Simulation summary

ωB97M(2)//PBE0-D3(BJ) predicts that the gas-phase reaction W(iBu)F5 → WF5 + iBu has a reaction enthalpy for bond cleavage at 298 K of 200.0 kJ mol⁻¹. r²SCAN+rVV10 gives a freestanding (001)-oriented monoclinic Hf₀.₅Zr₀.₅O₂ (P21/c) thin film with a thickness of 4 cation layers (Hf and Zr in alternate planes, bare) (remark: not checked against measurements) a mean QTAIM charge of the cations in cation plane 1 from the surface with the higher vacuum level of 2.60 e, a mean QTAIM charge of the cations in cation plane 2 from the surface with the higher vacuum level of 2.66 e, a mean QTAIM charge of the cations in cation plane 3 from the surface with the higher vacuum level of 2.66 e and a mean QTAIM charge of the cations in cation plane 4 from the surface with the higher vacuum level of 2.60 e. RPBE ΔSCF on r²SCAN+rVV10 geometries gives a C atom (bonded to H and 2 C, and to Ru of the surface) of intact adsorbed MgCp2 on (2×2)-O/Ru(0001) (0.25 ML, hcp hollow) (coverage 0.99 per nm²) (remark: its lab check passed, but had no case like this; partly dissociated, with a bond stretched by over 18%) a C 1s binding energy (referenced to the Fermi level, calibrated to one measured line) of 283.53 eV. r2SCAN meta-GGA predicts that TiAs (P6₃/mmc, No. 194) has a cell length a of 3.641 Å and a c lattice constant of 12.036 Å. As measured, it has a = 3.64, c = 12.06 Å (powder).